{"compound": "In2Al2PAs3", "space_group": "Cmmm", "method": "r2SCAN meta-GGA", "V/N [Å³ per atom]": 20.3}
{"compound": "BaCaSeTe", "space_group": "R3m", "method": "DFT (PBEsol)", "calculated electronic band gap [eV]": 1.37}
{"compound": "Fe5Co2Ni5", "space_group": "C2/m", "method": "HSE06 hybrid DFT", "density of states N(E) averaged over approximately EF ± 0.4 eV [states/eV per atom]": 0.284, "degree of spin polarisation around EF [%]": -30.35, "maximum local spin moment [Bohr magnetons]": 3.279}
{"compound": "Se", "space_group": "R-3m", "observed": "Se (P21/c): volume = 30.28 Å³/atom (diffraction)", "method": "DFT-LDA", "V/N [Å³ per atom]": 23.4}